- PbSn3S4 (space group #65): HISS+SOC (remark: doubtful: the gap is so narrow that the bands may be crossed or inverted) computed band gap 0.1 eV
- V3Mo (space group #123): WC computed band gap 0.0 eV
- TiAlCu2 (space group #129): hybrid DFT (HSE06) computed band gap 0.0 eV
- SrInAlTe4 (space group #125): hybrid DFT (HSE06) computed band gap 1.5 eV
- Hf2TiSiC4 (space group #156): PBEsol+DMFT computed band gap 0.9 eV
- ordered Sn0.5Ge0.5S0.25Te0.75 (space group #160): LAK computed band gap 0.5 eV
- MgV2O5 (space group #63): DFT-PBEsol computed band gap 0.6 eV
- SrAg5 (space group F-43m): hybrid DFT (HSE06) computed band gap 0.0 eV
- Li2YAlSeS3 (space group #6): hybrid DFT (HSE06) computed band gap 2.2 eV
- Cu2HgGeTe2SSe (space group #8), uniaxially strained by -2.4% along [001]: hybrid DFT (HSE06) (remark: doubtful) computed band gap 0.5 eV
- Ta2ZrSi2C5 (space group P3m1), on the lattice of Ta2TiSi2C5: r2SCAN+SOC computed band gap 0.0 eV
- CoNi3 (space group #12): hybrid DFT (HSE06) (remark: doubtful: the cell isn't fully relaxed) computed band gap 0.0 eV
- BeZn4S5 (space group #119): SOGGA computed band gap 2.5 eV
- beta-TaNO (space group P21/c): optB86b-vdW computed band gap 1.9 eV [measured: band gap = 2.4 eV (powder, diffuse reflectance)]
- MgSc3Cu2 (space group #123): DFT (r2SCAN) computed band gap 0.0 eV
- LiNbTe2 (space group P63/mmc): MS-B86bl computed band gap 0.6 eV
- Mo4Ru (space group #87): DFT-PBEsol computed band gap 0.0 eV
- ZnSiPSb (space group I212121), on the lattice of ZnSiPAs: hybrid DFT (HSE06) computed band gap 0.9 eV
- ordered Mg0.5Cd0.25Zn0.25Se (space group #156): B1WC computed band gap 2.2 eV
- SrZrV2O8 (space group #164): r2SCAN0 computed band gap 5.8 eV
- CsRbMg3SiAs4 (space group #3): DD-RSH-CAM computed band gap 2.1 eV
- Rb2HgTe (space group #225), in the K2HgTe lattice: DFT-PBEsol computed band gap 1.9 eV
- Ca2PdPtH8 (space group C2/m): BLYP computed band gap 1.5 eV
- monoclinic WP2, uniaxially strained by +1.5% along [100]: HSEsol computed band gap 0.0 eV [measured: unstrained WP2 (Cmc21): band gap = 0 eV (a metal, no gap)]
- ordered In0.4Ga0.4Al0.2As0.4Sb0.6 (space group #8): r2SCAN+rVV10 computed band gap 0.5 eV
- Mg4CdZnO6 (space group #164), uniaxially strained by -1.6% along [0001]: M06-HF computed band gap 11.8 eV
- MgBiO3 (space group #148): DFT-PBEsol computed band gap 0.8 eV
- TiNbRu3Ga (space group #38), uniaxially strained by -1.5% along [001]: vdW-DF2 computed band gap 0.0 eV
- ordered Mg0.5Cd0.25Hg0.25Te (space group #82): PBEsol+D3 computed band gap 1.3 eV
- HgGaCl (space group #156): HSE12 computed band gap 1.3 eV
- KBrCl2 (space group #194), in the RbBrCl2 lattice: rSCAN computed band gap 2.7 eV
- Si7C (space group #121), at p = 10 GPa: sX-LDA computed band gap 0.5 eV